Computed values

Formula	Symmetry	Case	Theory	Result	lab value
4H-ZnS	P63mc	+1.2% uniaxial strain along [11-20]	DFT-r2SCAN	volume 20 Å3/atom	unstrained ZnS (4-layer polytype, P63mc): volume 19.81 Å³/atom (diffraction)
Ta₃Nb	#225	-	DFT-PBEsol	ΘD (elastic) 263.6 K	Nb0.25Ta0.75 (alloy, Im-3m): Debye temperature 260 K
MoMn₂Al	#225	biaxially strained by -4.5% in the (001) plane, cell otherwise fixed	PBEsol+DMFT	maximum PM-phase persistent d-shell moment 0.764 μ_B; maximum instantaneous local moment of a d shell 2.122 μ_B; m*/m_band 1.825	-
Nb₄CN	#119	-	DFT-PBEsol	formation enthalpy -0.7 eV per atom	-
Zn₂PtO₄	#65	-	MACE-MPA-0 (machine-learned potential)	K0 114 GPa	-
WNbSi₄	#129	-	PET-OMat-S (machine-learned potential)	elastic stiffness c44 160.5 GPa; polycrystalline Poisson's ratio ν (Hill average) 0.206; polycrystalline longitudinal elastic wave velocity vl 6.971 km s⁻¹; aggregate shear-wave velocity VS 4.241 km s⁻¹; ΘD (elastic) 575.5 K	-
Pd₂AuIn	#123	-	optPBE-vdW	formation enthalpy -0.4 eV per atom	-
Ag₆BiSb	#25	-	DFT-r2SCAN	formation enthalpy 0.1 eV per atom	-